GeBiSbS4 in R3m, rhombohedral, +2% biaxial strain in the (0001) plane / rev-vdW-DF2 / lattice constant a 3.990 Å / c-axis length 36.90 Å / volumetric mass density 5.205 g/cm^3 / mean nearest-neighbour distance 2.711 Å / minimum first-shell coordination distance d_min of Bi 2.767 Å / maximum distance from Bi to its first-shell neighbors 2.935 Å
Pb3SO6, isolated sheet / PBEsol / lattice constant a 5.762 Å / lattice parameter b 7.105 Å / mean nearest-neighbour distance 1.890 Å / vertical distance between the top and bottom atoms 6.495 Å
CdZn3O4 in P3m1 / PBEsol / lattice constant a 3.299 Å / c-axis length 10.90 Å / volumetric mass density 6.018 g/cm^3 / mean nearest-neighbour distance 1.988 Å
YInAl2N4 in Pmmm, orthorhombic / PBEsol / lattice constant a 3.181 Å / lattice parameter b 4.528 Å / c-axis length 6.270 Å / volumetric mass density 5.768 g/cm^3 / mean nearest-neighbour distance 2.222 Å / minimum first-shell coordination distance d_min of Al 2.216 Å
hexagonal ZnSe, +1.5% biaxial strain in the (0001) plane / PBE / lattice constant a 4.109 Å / c-axis length 6.599 Å / volumetric mass density 4.968 g/cm^3 / mean nearest-neighbour distance 2.493 Å / minimum first-shell coordination distance d_min of Zn 2.493 Å / maximum distance from Zn to its first-shell neighbors 2.506 Å; vs measured: unstrained ZnSe (wurtzite, P63mc): a = 3.996, c = 6.55 Å, density = 5.26 g/cm³ (300 K)
W3MoO12 in I4mm, tetragonal, at 3 GPa / PBEsol / lattice constant a 7.496 Å / c-axis length 7.801 Å / volumetric mass density 6.361 g/cm^3 / mean nearest-neighbour distance 1.823 Å / minimum first-shell coordination distance d_min of Mo 1.735 Å / maximum distance from Mo to its first-shell neighbors 1.885 Å
Ba2CaTi3O9 in Cmmm, orthorhombic / PBEsol / lattice constant a 5.566 Å / lattice parameter b 16.63 Å / c-axis length 3.927 Å / volumetric mass density 5.502 g/cm^3 / mean nearest-neighbour distance 2.114 Å
Cd2Sn2Se3S in I4/mmm, tetragonal, at 1 GPa / r2SCAN / lattice constant a 5.792 Å / c-axis length 11.43 Å / volumetric mass density 6.336 g/cm^3 / mean nearest-neighbour distance 2.832 Å / ⟨d_NN⟩ (Cd site, 6-fold coordination) 2.883 Å
FeBi2SnO6 in Cm / PBE (remark: not the ground state) / lattice constant a 6.091 Å / lattice parameter b 5.923 Å / c-axis length 8.345 Å / volumetric mass density 7.598 g/cm^3 / mean nearest-neighbour distance 2.037 Å / β (conventional cell) 91.61 degrees
WSSe in P3m1, trigonal, +1.5% uniaxial strain along [11-20] / PBE+D3(BJ) / lattice constant a 3.220 Å / c-axis length 24.87 Å / volumetric mass density 8.691 g/cm^3 / mean nearest-neighbour distance 2.458 Å / minimum first-shell coordination distance d_min of W 2.409 Å / maximum distance from W to its first-shell neighbors 2.539 Å
HfTiSi2 in P21/m, -1.6% uniaxial strain along [001] / PBEsol / lattice constant a 5.113 Å / lattice parameter b 3.709 Å / c-axis length 6.566 Å / volumetric mass density 7.537 g/cm^3 / mean nearest-neighbour distance 2.518 Å / minimum first-shell coordination distance d_min of Ti 2.572 Å
Ru2Ni2Cu in C2/m, monoclinic, -0.8% biaxial strain in the (100) plane / PBEsol / lattice constant a 8.565 Å / lattice parameter b 2.561 Å / c-axis length 6.197 Å / volumetric mass density 10.79 g/cm^3 / mean nearest-neighbour distance 2.484 Å / minimum first-shell coordination distance d_min of Ni 2.452 Å
SiC in P63mc, hexagonal, +1% biaxial strain in the (0001) plane / PBEsol / lattice constant a 3.111 Å / c-axis length 40.23 Å / volumetric mass density 3.159 g/cm^3 / mean nearest-neighbour distance 1.894 Å / minimum first-shell coordination distance d_min of Si 1.891 Å / maximum distance from Si to its first-shell neighbors 1.902 Å; vs measured: unstrained SiC (6H, P63mc): density = 3.21 g/cm³ (calculated from cell, X-ray)
Cu4S3Se in P3m1, trigonal, at 3 GPa / PBEsol / lattice constant a 3.558 Å / c-axis length 12.38 Å / volumetric mass density 5.252 g/cm^3 / mean nearest-neighbour distance 2.207 Å / ⟨d_NN⟩ (Cu site, 4-fold coordination) 2.232 Å
AlGaV2Se8 in C2, +1.5% biaxial strain in the (001) plane / PBEsol / lattice constant a 7.825 Å / lattice parameter b 10.31 Å / c-axis length 7.638 Å / volumetric mass density 4.477 g/cm^3 / mean nearest-neighbour distance 2.302 Å / minimum first-shell coordination distance d_min of Se 2.278 Å
cubic BaZrO3 in Pm-3m, at 4.5 GPa / PBE / lattice constant a 4.189 Å / volumetric mass density 6.249 g/cm^3 / mean nearest-neighbour distance 2.268 Å / minimum first-shell coordination distance d_min of Ba 2.962 Å / maximum distance from Ba to its first-shell neighbors 2.962 Å / ΔV/V -2.782 %; vs measured: BaZrO3 (cubic perovskite, Pm-3m) at ambient pressure: a = 4.195 Å (powder, XRD Rietveld refinement), density = 6.23 g/cm³ (theoretical density)
InCu7O4 in P2/m / PBE / lattice constant a 4.421 Å / lattice parameter b 5.940 Å / c-axis length 6.832 Å / volumetric mass density 5.856 g/cm^3 / mean nearest-neighbour distance 1.919 Å / β (conventional cell) 99.70 degrees
CsCaH3 in Pm-3m / LDA / lattice constant a 4.469 Å / volumetric mass density 3.276 g/cm^3 / mean nearest-neighbour distance 2.419 Å / minimum first-shell coordination distance d_min of H 2.234 Å / maximum distance from H to its first-shell neighbors 2.234 Å; vs measured: a = 4.617 Å (powder diffraction)
KAg2AsO4 in I-42m, tetragonal, +3% uniaxial strain along [110] / PBE / lattice constant a 6.042 Å / c-axis length 7.111 Å / volumetric mass density 5.042 g/cm^3 / mean nearest-neighbour distance 2.037 Å / minimum first-shell coordination distance d_min of O 1.735 Å / maximum distance from O to its first-shell neighbors 1.743 Å; vs measured: unstrained KAg2AsO4 (I-42m): a = 5.903, c = 7.082 Å (293 K, diffraction)
HfZrO4 in R-3m, rhombohedral / PBEsol / lattice constant a 3.566 Å / c-axis length 17.47 Å / volumetric mass density 8.638 g/cm^3 / mean nearest-neighbour distance 2.176 Å
HfTiO4 in I-4m2, tetragonal / LDA / lattice constant a 3.854 Å / c-axis length 9.965 Å / volumetric mass density 6.515 g/cm^3 / mean nearest-neighbour distance 1.963 Å / minimum first-shell coordination distance d_min of Ti 1.952 Å / maximum distance from Ti to its first-shell neighbors 1.961 Å; vs measured: HfTiO4 (Pbcn): density = 7.21 g/cm³
Hf2ZrS3Se3 in P3m1, trigonal, -0.75% biaxial strain in the (0001) plane / r2SCAN+D3(BJ) / lattice constant a 3.668 Å / c-axis length 18.15 Å / volumetric mass density 6.137 g/cm^3 / mean nearest-neighbour distance 2.595 Å / minimum first-shell coordination distance d_min of Hf 2.532 Å / maximum distance from Hf to its first-shell neighbors 2.658 Å
Fe2Pt3Ni3 in P4mm, tetragonal, -1% biaxial strain in the (001) plane / PBEsol / lattice constant a 3.708 Å / c-axis length 7.261 Å / volumetric mass density 14.52 g/cm^3 / mean nearest-neighbour distance 2.521 Å / minimum first-shell coordination distance d_min of Ni 2.455 Å / maximum distance from Ni to its first-shell neighbors 2.622 Å
B3Al2Sb5 in I-4m2, tetragonal, +0.5% biaxial strain in the (001) plane / PBE / lattice constant a 3.986 Å / c-axis length 28.91 Å / volumetric mass density 5.027 g/cm^3 / mean nearest-neighbour distance 2.415 Å / minimum first-shell coordination distance d_min of Al 2.626 Å / maximum distance from Al to its first-shell neighbors 2.627 Å
CsLuC2O6 in C2/c, monoclinic / r2SCAN / lattice constant a 9.007 Å / lattice parameter b 9.766 Å / c-axis length 7.535 Å / volumetric mass density 4.666 g/cm^3 / mean nearest-neighbour distance 1.549 Å / β (conventional cell) 113.2 degrees
antiperovskite Fe3GaC, spins ferromagnetic / PBEsol / lattice constant a 3.719 Å / volumetric mass density 8.046 g/cm^3 / mean nearest-neighbour distance 2.014 Å
PtPdAuIn in Pmm2, orthorhombic, -1% biaxial strain in the (001) plane / PBE / lattice constant a 3.002 Å / lattice parameter b 3.790 Å / c-axis length 6.007 Å / volumetric mass density 14.90 g/cm^3 / mean nearest-neighbour distance 2.836 Å / minimum first-shell coordination distance d_min of Pd 2.835 Å
Zn6S5Se in P-4m2, tetragonal, +4.5% uniaxial strain along [110] / PBEsol / lattice constant a 3.879 Å / c-axis length 15.93 Å / volumetric mass density 4.384 g/cm^3 / mean nearest-neighbour distance 2.343 Å / minimum first-shell coordination distance d_min of S 2.336 Å / maximum distance from S to its first-shell neighbors 2.337 Å
In3AlSb2As2 in C2, +0.8% biaxial strain in the (100) plane / r2SCAN / lattice constant a 13.77 Å / lattice parameter b 6.286 Å / c-axis length 6.278 Å / volumetric mass density 5.232 g/cm^3 / mean nearest-neighbour distance 2.602 Å / minimum first-shell coordination distance d_min of In 2.661 Å
Li2Eu3Ni6 in Im-3m, cubic / PBE+U / lattice constant a 9.020 Å
Ir2Si in P63/mmc, hexagonal, at 10 GPa / r2SCAN / lattice constant a 4.127 Å / c-axis length 5.388 Å / volumetric mass density 17.24 g/cm^3 / mean nearest-neighbour distance 2.487 Å / minimum first-shell coordination distance d_min of Si 2.383 Å / maximum distance from Si to its first-shell neighbors 2.383 Å; vs measured: Ir2Si (Pnma) at ambient pressure: density = 17.066 g/cm³ (X-ray)
TaNbC2 in P-6, hexagonal, +1.2% biaxial strain in the (0001) plane / PBEsol / lattice constant a 5.309 Å / c-axis length 5.946 Å / volumetric mass density 10.22 g/cm^3 / mean nearest-neighbour distance 2.158 Å / minimum first-shell coordination distance d_min of C 2.138 Å / maximum distance from C to its first-shell neighbors 2.209 Å